Computed values

Compound; Symmetry; System; experiment; Theory; Remark; Result
beta-InSe; P6₃/mmc; -; band gap = 1.34 eV (single crystal, 17 K, optical absorption edge); HSE06; -; computed band gap 1.20 eV
BeCoAlO₄; P4₁22; (100)-oriented surface, nonmagnetic calculation; -; r2SCAN; may be polar; surface energy per unit area 2.60 J/m²
Sr₅O₄; R3̄m; -; -; r2SCAN+rVV10; -; "surface energy of the most stable facet and termination 0.71 J/m²; work function Φ for the most stable facet and termination 3.69 eV"
Fe2GaAlB2; Pmm2; -; -; r2SCAN; -; formation energy per atom -0.14 eV per atom
FeAl₂B₂; P4/mbm; -; -; r2SCAN; -; compression modulus 197 GPa
MgZr2N3; I4/mmm; (110) surface; -; r2SCAN; -; surface energy per unit area 1.43 J/m²
eta2-CuAl; -; -; -; RPBE; -; "ΔE_ads(CO) at the RPBE level -0.36 eV; ΔE_ads(COOH) at the RPBE level -0.98 eV; E_ads(CO) − E_ads(COOH) (RPBE) 0.62 eV"
Sr₈MgFe₄WO₂₀; P4/n; -; -; r2SCAN+U; the crystal is unstable; O₂ release energy 0.04 eV per molecule
Sr₂SF₂; P3̄m1; -; -; HSE06; -; computed minimum vertical gap between the valence and conduction bands 4.60 eV
Ba₃Pb₆Te₂Se₇; P3̄1m; (101̄2)-oriented surface; -; r2SCAN+rVV10; -; surface energy per unit area 0.47 J/m²
Er₈AgAl₇O₂₄; P1̄; -; -; r2SCAN0; -; cell volume per atom 10.1 A^3/atom
CrRu₁₁AlGe₁₁; P3; -; -; r2SCAN; the magnetic order is undecided; "maximum local moment m_max 2.83 μB; spontaneous magnetization 0.10 T; energy gain of the FM state over the most stable alternative spin configuration -3 meV per magnetic atom"
B33 HfNi; Cmcm; -; -; r2SCAN; -; average formation energy E_f for a vacancy set 2.31 eV
Cu₃Mn₂Ta₂O₁₂; Pn3̄; (201)-oriented surface; -; r2SCAN+U; -; surface energy per unit area 1.57 J/m²
Ba32OTe31; R3m; -; -; r2SCAN+rVV10; -; "shear modulus G 18 GPa; Young modulus 45 GPa"
InTe; P6₃/mmc; -; -; r2SCAN+rVV10; -; "shear modulus G 14 GPa; Young modulus 34 GPa"